First-principles data

trigonal V<sub>2</sub>SSe<sub>3</sub> (space group P3m1, No. 156) | PBE+D3(BJ) | D(E) averaged from about 0.2 eV below to about 0.2 eV above E<sub>F</sub> 0.528 states/eV per atom | spin polarisation of the electronic states near the Fermi level -35.43 % | highest spin magnetic moment among all atomic sites 0.789 Bohr magnetons
rhombohedral GaAl<sub>3</sub>O<sub>6</sub> (space group R-3, No. 148), R-3-ordered, unlike-pair fraction 12% | r2SCAN (remark: doubtful: it includes the strain energy of another functional's geometry) | relative energy vs. R3 ordering 1.251 meV per atom
Cu3Au-type MnPd<sub>3</sub> | SevenNet-0 (machine-learned potential) | arithmetic mean of the Voigt and Reuss shear moduli 36.91 GPa | Young's modulus E in the Hill approximation 97.66 GPa | C11 115.8 GPa | C12 79.88 GPa | C44 59.53 GPa | VRH Poisson's ratio 0.323
Sn3Bi2 (space group Pn-3m) | LDA | atomic volume 36.4 Å^3/atom
B1 indium nitride, at the lattice parameters of HfN | PET-MAD-S 1.6 (machine-learned potential) | arithmetic mean of the Voigt and Reuss shear moduli 138.1 GPa | Young's modulus E in the Hill approximation 355.2 GPa | C11 440.6 GPa | C12 195.4 GPa | C44 149.4 GPa | VRH Poisson's ratio 0.286
trigonal Co<sub>5</sub>Ag<sub>6</sub>Cu (space group P3m1, No. 156), ε<sub>biax</sub> = -1.2% in the (10-10) plane | MACE-MPA-0 (machine-learned potential) | energy relative to the unstrained structure 2.442 meV per atom | average in-plane normal stress (+ tensile, − compressive) -2.250 GPa
monoclinic Li<sub>8</sub>SrMgB<sub>4</sub>O<sub>12</sub> (space group P2/m, No. 10) | PBE | hole effective mass (harmonic mean over directions) 5.935 mₑ
tetragonal InAgO (space group P4<sub>2</sub>22, No. 93) | MACE-MPA-0 (machine-learned potential) (remark: without LO-TO splitting) | highest optical phonon frequency at Γ 503 cm⁻¹
monoclinic SiCO<sub>4</sub> (space group P2<sub>1</sub>, No. 4) | PBEsol | total (electronic + ionic) dielectric constant 6.0
ZrMoS4 (space group P-6m2), -1.6% uniaxial strain along [0001] | PBE+D3(BJ) | energy relative to the unstrained structure 1.130 meV per atom | uniaxial stress (tension positive) -1.036 GPa
calcite-type zinc carbonate, pressurized to 15 GPa | MACE-MPA-0 (machine-learned potential) | atomic volume 8.9 Å^3/atom [lab value: ZnCO3 (R-3c) at ambient pressure: volume = 9.39 Å³/atom (diffraction)]
trigonal CuAu<sub>2</sub>In<sub>3</sub> (space group P3m1, No. 156) | PBEsol | crystal density 10.92 g/cm^3 | average nearest-neighbour interatomic distance 2.721 Å | lattice constant a 3.417 Å | length of lattice vector c 12.06 Å | mean bond length between the Cu site and its 6 nearest neighbours 2.628 Å
orthorhombic Ba<sub>2</sub>SrTi<sub>3</sub>O<sub>9</sub> (space group Cmmm, No. 65), -1.2% uniaxial strain parallel to [100] | r2SCAN | energy relative to the unstrained structure 1.846 meV per atom | uniaxial stress (tension positive) -3.694 GPa
TlFeO3 (space group R-3c), spins ferromagnetic | PBE | ΔH<sub>f</sub> -0.86 eV per atom
HfZrC2 (space group P4/mmm) | PBE | D(E) averaged from about 0.2 eV below to about 0.2 eV above E<sub>F</sub> 0.141 states/eV per atom
zinc-blende ZnO, +1.6% uniaxial strain parallel to [111] | rigid-ion Morse (force field) | atomic volume 11.7 Å^3/atom [lab value: unstrained ZnO (P63mc): volume = 11.90 Å³/atom (293 K, diffraction)]
Cd4SSeTe2 (space group P3m1), +0.75% biaxial strain in the (0001) plane | Stillinger-Weber (force field) | atomic volume 30.2 Å^3/atom
orthorhombic MgSiN2 (space group Pna21), on the lattice of MnSiN2 | PBE0 | computed lowest direct band-gap energy E<sub>dir</sub> 6.861 eV [lab value: MgSiN2 (Pna21): smallest direct gap = 6.35 eV (film, optical transmittance)]
aluminum nitride, ε<sub>biax</sub> = +2.4% in the (11-20) plane | PBE+D3(BJ) | lowest q = 0 optical phonon frequency ν<sub>opt</sub> (minus sign if imaginary) 227.3 cm⁻¹
hexagonal B<sub>2</sub>NP (space group P-6m2, No. 187), pressurized to 1 GPa | r2SCAN+D3(BJ) | atomic volume 12.7 Å^3/atom
cubic Mg<sub>3</sub>ZnO<sub>4</sub> (space group Pm-3m, No. 221), ε<sub>biax</sub> = +0.8% in the (001) plane | SCAN | atomic volume 9.4 Å^3/atom
Cd2AsCl (space group P3m1), -1.2% biaxial strain in the (0001) plane | PBE | computed band gap 0.00 eV
trigonal ZrTiS<sub>4</sub> (space group P-3m1, No. 164), shear strain of +5.4% between the [0001] and [1-100] directions | MACE-MPA-0+D3(BJ) (machine-learned potential) | energy relative to the unstrained structure 1.338 meV per atom | shear stress component 0.383 GPa
InGaSe2, sheet, +1.6% uniaxial strain along a shortest lattice vector | LDA | computed band gap 1.57 eV